First-principles data

With DFT-PBEsol, we obtain for Pb2SSe (R-3m) (+4.5% biaxial strain in the (0001) plane) a volume of 28.0 Å³ per atom.
With hybrid DFT (HSE06), we obtain for InAlN2 (P3m1) a calculated band gap of 1.73 eV. In the lab, Al0.5In0.5N (alloy, wurtzite, P63mc) shows an optical gap of 2.56 eV (film, sputtered on sapphire, degenerate n-type 10^20-10^21 cm-3, Burstein-Moss shifted).
With DFT (r2SCAN), we obtain for TiGe3O8 (C2/m) a mean electron mass of 1.37 electron masses.
With DFT-PBE, we obtain for tetragonal WO3 (P4/ncc) a volume of 14.2 Å³ per atom. In the lab, it shows a volume of 13.74 Å³/atom (diffraction).